{"formula": "Na2MgH4", "sg": "I4/mmm", "xc": "r2SCAN+rVV10", "calculated band gap [eV]": 4.07}
{"formula": "CaLaFeSbO6", "sg": "P1", "xc": "r2SCAN+U", "calculated band gap [eV]": 2.21}
{"formula": "Mg2SnSiN4", "sg": "I-42m", "xc": "r2SCAN+rVV10", "calculated band gap [eV]": 1.82}
{"formula": "CuIn2LiSe4", "sg": "I-4, #82", "xc": "HSE06", "calculated band gap [eV]": 1.53, "experiment": "CuIn2LiSe4 (alloy, I-42d): band gap = 1.5 eV"}
{"formula": "CaO6PbTi2", "sg": "R3, #146", "xc": "HSE06", "calculated band gap [eV]": 3.53}
{"formula": "Mg5P8", "sg": "C2/m, #12", "xc": "r2SCAN", "calculated band gap [eV]": 0.85}
{"formula": "corundum-type In2S3", "xc": "HSE06", "calculated band gap [eV]": 1.46, "experiment": "In2S3 (beta, tetragonal, I41/amd): band gap = 2.0 eV (single crystal, optical absorption)"}
{"formula": "double perovskite NbO6Sr2Y", "xc": "HSE06", "calculated band gap [eV]": 4.89, "experiment": "band gap = 3.9 eV (powder, diffuse reflectance)"}
{"formula": "B4C", "sg": "Cm, #8", "xc": "HSE06", "calculated band gap [eV]": 3.79, "experiment": "B4C (R-3m): band gap = 2.09 eV (optical measurements)"}
{"formula": "Se5Te", "sg": "C2, #5", "xc": "G0W0 with spin-orbit coupling", "calculated band gap [eV]": 1.33}
{"formula": "GdO16V4Y3", "sg": "C222, #21", "xc": "HSE06", "calculated band gap [eV]": 4.48}
{"formula": "F6VZr", "sg": "Fm-3m, #225", "xc": "HSE06", "calculated band gap [eV]": 3.19}
{"formula": "O2Rb6Te", "sg": "P4/mmm, #123", "xc": "HSE06", "calculated band gap [eV]": 0.94}
{"formula": "Al2O9Sc4", "sg": "P2_1/c, #14", "xc": "DD-r2SCANH", "calculated band gap [eV]": 7.46}
{"formula": "Fe3NiSi", "sg": "R-3m, #166", "xc": "r2SCAN", "calculated band gap [eV]": 0.00}
{"formula": "perovskite CrO3Tl", "xc": "HSE06", "calculated band gap [eV]": 1.56}
{"formula": "half-Heusler PdSnTi", "xc": "HSE06", "calculated band gap [eV]": 0.74}
{"formula": "CaPo", "sg": "Fm-3m", "xc": "HSE06", "calculated band gap [eV]": 2.12}
{"formula": "B2Fe5", "sg": "Cmmm, #65", "xc": "revTPSS", "calculated band gap [eV]": 0.00}
{"formula": "yttrium gallium garnet (Ga5O12Y3)", "xc": "r2SCAN", "calculated band gap [eV]": 4.27, "experiment": "optical gap = 5.5 eV (295 K, absorption onset)"}
{"formula": "MgZn2Se3", "sg": "Cmc21", "xc": "HSE06", "calculated band gap [eV]": 2.82}
{"formula": "Cu2KSe4Ta", "sg": "Ama2, #40", "xc": "HSE06 with spin-orbit coupling", "calculated band gap [eV]": 2.47}
{"formula": "Mg2N3Ta", "sg": "Cmc2_1, #36", "xc": "HSE06", "calculated band gap [eV]": 4.17}
{"formula": "LiBaPO4", "sg": "P63", "xc": "r2SCAN", "calculated band gap [eV]": 5.33}